We ran MACE-MPA-0 (machine-learned potential) on ordered AuGaS1.5Se0.5 in R3m (remark: doubtful: it includes the strain energy of another functional's geometry) and found that its E_form is -0.14 eV/atom.

When Co2TaAl in P4/mmm (in the unit cell of Ti2TaAl) is calculated with LDA, the computed bandgap energy is 0.00 eV.

We ran r2SCAN on RuCoNi in P3m1 and found that its magnetization M is 0.91 Bohr magnetons per atom.

When C10H12N2 in Cc (at 1 GPa) is calculated with r2SCAN+D3(BJ), the lowest ω_opt(Γ) (< 0 if imaginary) is 23.77 cm^-1.

When Na2BaBe2F8 in R-3m is calculated with SG4 (remark: doubtful: it includes the strain energy of another functional's geometry), the E_form is -3.19 eV/atom.

When V3NP in I4/mcm is calculated with MACE-MPA-0 (machine-learned potential) (remark: doubtful: the cell is unstable against strain in DFT), the elastic stiffness constant C11 is 365.1 GPa, the elastic stiffness constant C12 is 188.1 GPa, the elastic stiffness constant C13 is 189.7 GPa, the elastic stiffness constant C33 is 448.0 GPa and the elastic stiffness constant C44 is -18.07 GPa.

We ran mBEEF on Ru7Co in Fm-3m and found that its electronic DOS in a window of about ±0.2 eV centered on the Fermi energy is 0.979 states/eV per atom.

When RbTaP2O8 in C2/m (+0.5% [001] uniaxial strain) is calculated with PET-MAD-S 1.6 (machine-learned potential), the strain energy per atom is 0.037 meV atom⁻¹ and the axial stress under uniaxial loading (tensile positive) is 0.150 GPa.

When Sn3Ge7Si2 in Cm (+2% isotropic strain within the (010) plane) is calculated with PET-OMat-S (machine-learned potential), the atomic volume is 26.9 Å³/atom.

When Pt5Ag in P-62m is calculated with r2SCAN, the lowest ω_opt(Γ) (< 0 if imaginary) is 43.54 cm^-1.

When ordered Al1.5Ga0.5Se3 in Cm (-1.5% isotropic strain within the (001) plane) is calculated with PET-OMAD-S (machine-learned potential), the atomic volume is 26.7 Å³/atom.

When AlB2N2P in Imm2 is calculated with RPA@r2SCAN (remark: doubtful: it includes the strain energy of another functional's geometry), the E_form is -0.60 eV/atom.

We ran PBEsol on Ga6As3Sb2Bi in C2/m and found that its electronic DOS in a window of about ±0.4 eV centered on the Fermi energy is 0.448 states/eV per atom.

When CaPtSi3 in Cmmm is calculated with PET-OMat-S (machine-learned potential), the atomic volume is 18.7 Å³/atom.

We ran HSE06 on Zr4PbC2Se in P-6m2 and found that its E_form is -1.12 eV/atom.

We ran r2SCAN on Sc4SbS3 in I4/mmm and found that its mass per unit volume is 4.147 g/cm^3, its mean nearest-neighbour (NN) spacing is 2.638 Å, its unit-cell edge length a is 5.439 Å, its c-axis lattice parameter is 10.77 Å and its average distance from the Sb site to its 6 nearest neighbors is 2.761 Å.

When Pb2CdS3 in Immm is calculated with WC, the computed bandgap energy is 0.49 eV.

We ran PET-OMat-S (machine-learned potential) on Hg3Sn2Se5 in I4/mmm and found that its G_VRH is 18.04 GPa, its Young's modulus (Voigt–Reuss–Hill average) is 48.39 GPa, its elastic stiffness constant C11 is 73.32 GPa, its elastic stiffness constant C12 is 40.58 GPa, its elastic stiffness constant C13 is 38.32 GPa and its elastic stiffness constant C33 is 76.18 GPa.

We ran HSE06 on BaSrY2O5 in P-1 (P-1 order with 100% unlike pairs) and found that its E_form is -3.27 eV/atom.

When Hf2Ti2In in Pmmm (+1% isotropic strain within the (001) plane) is calculated with r2SCAN, the unit-cell edge length a is 3.239 Å, the lattice constant b is 4.098 Å, the c-axis lattice parameter is 15.32 Å, the mass per unit volume is 9.271 g/cm^3, the mean nearest-neighbour (NN) spacing is 2.957 Å and the shortest bond length from Hf to its first coordination sphere is 2.942 Å.

When C17H10FN3O2 in P-1 (at 1.5 GPa) is calculated with HSE06+D3(BJ), the atomic volume is 9.0 Å³/atom. Measurements on C17H10FN3O2 (P-1) at ambient pressure find a volume of 10.26 Å³/atom (293 K, diffraction).

We ran PET-OMat-S (machine-learned potential) on WNi4Ag3 in I4/mmm and found that its lowest ω_opt(Γ) (< 0 if imaginary) is 92.43 cm^-1.

We ran r2SCAN on Be2Pb5S5Se2 in Cm and found that its average distance from the Be site to its 6 nearest neighbors is 2.569 Å.

We ran HSE06 on AgAlS2 in Pna21 (+3% uniaxial strain along [001], other dimensions held) and found that its computed bandgap energy is 3.15 eV. Experiment gives AgAlS2 (I-42d) a band gap of 3.19 eV (the energy of the direct band-edge exciton, at 300 K, by thermoreflectance spectroscopy, on a single crystal).